DFT results

InPO4 (space group I41/amd) was studied in HSE06, where its magnetic moment per atom equals 0.00 Bohr magnetons per atom.

The dilute limit of Cu doping in C2N2NbTi3 (space group R-3m) was studied in r2SCAN, where its dilute heat of solution of Cu equals 2.51 eV, its enthalpy of solution of Cu at saturation equals 2.51 eV, its V(cell with one Cu solute) − V(pristine cell) equals 0.6 Å3 and its excess of the dissolution enthalpy at saturation over its element-referenced value equals 0.00 eV.

Within r2SCAN, GaO4V (space group C2/m) is found to have an enthalpy of formation of -2.28 eV per atom.

Within r2SCAN, AgLiO4SiZn (space group I-4) is found to have a magnetic moment per atom of 0.00 Bohr magnetons per atom.

CuLi2P2Y (space group P3m1) was studied in r2SCAN, where its volume per atom equals 15.3 Å^3/atom.

Ca3CdMgO5 (space group P1) was studied in HSE06, where its smallest vertical energy difference, up to 5 eV, between the electron band and the next band near the conduction band edge in HSE06 equals 2.30 eV.

Within r2SCAN, B2NiSc (space group Cmcm) is found to have a bulk modulus K of 206 GPa.

Within r2SCAN, B5NaScZr2 (space group P-3m1) is found to have an enthalpy of formation of -0.82 eV per atom.

Cu2KNaO4 (space group Pmmn) was studied in r2SCAN+U, where its Wulff-shape surface energy Σγ_hkl A_hkl/ΣA_hkl equals 0.33 J/m^2, its Wulff area fraction of the main facet family equals 76 %, its Wulff shape flatness equals 2.21, its elongation of the equilibrium morphology equals 3.31, its sphericity (Wulff construction) equals 0.64 and its E_form (5 nm NP) equals -1.066 eV per atom.

Within r2SCAN, Ac4Be3O9 (space group Amm2) is found to have a self-trapping energy for holes of 0.87 eV, a single-particle level of the hole polaron measured from the VBM of 2.27 eV and an O-site self-trapped hole (STH) level above the valence band edge of 2.27 eV.

IrScTe (space group F-43m) was studied in HSE06, where its calculated direct band gap equals 0.12 eV and its calculated E_g (with SOC) equals 0.00 eV.

A (100)-oriented surface of Al3As2Sb (space group Imm2) was studied in r2SCAN+rVV10, where its surface energy γ equals 0.87 J/m^2.

Within HSE06, BBa2LuN2O2 (space group P4/mmm) is found to have a calculated band gap of 2.92 eV.

Within r2SCAN, Ca6As2Se3 (space group C2/m) is found to have a density of 3.21 g/cm³, an E_hull (compound itself excluded from the hull) of 89 meV atom⁻¹ and a cohesive energy E_c of 4.16 eV per atom.

B8Co8InMg3 (space group P-1) was studied in r2SCAN, where its rigidity modulus equals 68 GPa and its modulus of elasticity in tension equals 175 GPa.

Within HSE06, Li2FeO2 (space group C2/m) is found to have a max. atomic moment of 3.35 Bohr magnetons, a saturation magnetization of 0.00 T and an E(lowest non-FM order) − E(FM) of -1 meV per magnetic atom.

Within HSEsol, Be11NiSe12 (space group Fdd2) is found to have a calculated band gap of 1.02 eV.

CuNi2Si (space group I4/mmm) was studied in PBEsol, where its magnetic moment per atom equals 0.00 Bohr magnetons per atom.

TiCuAuIn (space group I-4m2) was studied in HSE06, where its calculated band gap equals 0.00 eV.

β-Ag2Te was studied in r2SCAN+rVV10, where its volume per atom equals 22.6 Å^3/atom. Measurements on Ag2Te (P21/c) find a volume of 22.61 Å³/atom (diffraction).

Within vdW-DF-cx, Bi2O4Pb (space group C2) is found to have a volume per atom of 17.4 Å^3/atom.

Within r2SCAN+rVV10, the (0001) surface of ScAl2Se4 (space group R-3m) is found to have a surface energy γ of 0.13 J/m^2.

The (105) surface of Ni2Pt3 (space group I4/mmm) was studied in r2SCAN, where its r²SCAN adsorption energy of F equals -0.28 eV.

Ba4Cd4Ge19 (space group I-43m) was studied in r2SCAN, where its rigidity modulus equals 33 GPa and its modulus of elasticity in tension equals 83 GPa.

Within r2SCAN+U, MgNi2O4 (space group Pmma) is found to have a rigidity modulus of 92 GPa and a modulus of elasticity in tension of 230 GPa.

Within r2SCAN, Cu2Rb2STe (space group Immm) is found to have a magnetic moment per atom of 0.00 Bohr magnetons per atom.

Within r2SCAN, the (001) surface of BaSO4 (space group I41/amd) is found to have a surface energy γ of 0.41 J/m^2.

Within r2SCAN, the dilute limit of Cu doping in B32Co3Mn5 (space group P2/m) is found to have a dilute heat of solution of Cu of 1.57 eV, an enthalpy of solution of Cu at saturation of 1.57 eV and a V(cell with one Cu solute) − V(pristine cell) of 5.2 Å3.

A (112)-oriented surface of Al2Fe3Si4 (space group Cmcm) (non-spin-polarized) was studied in r2SCAN, where its work function equals 4.53 eV.

Within r2SCAN, Al12Ga8Li9MgN31Si2Sr8 (space group P1) is found to have a density of 4.25 g/cm³, an E_hull (compound itself excluded from the hull) of 53 meV atom⁻¹ and a cohesive energy E_c of 4.64 eV per atom.

The (100) surface of HgCd2SeS2 (space group Cmc21) was studied in r2SCAN+rVV10, where its electron affinity χ from a semilocal functional equals 5.08 eV and its semi-local DFT ionization potential (IP) equals 5.94 eV.

CoSi2Y (space group Cmcm) was studied in r2SCAN, where its bulk modulus K equals 133 GPa.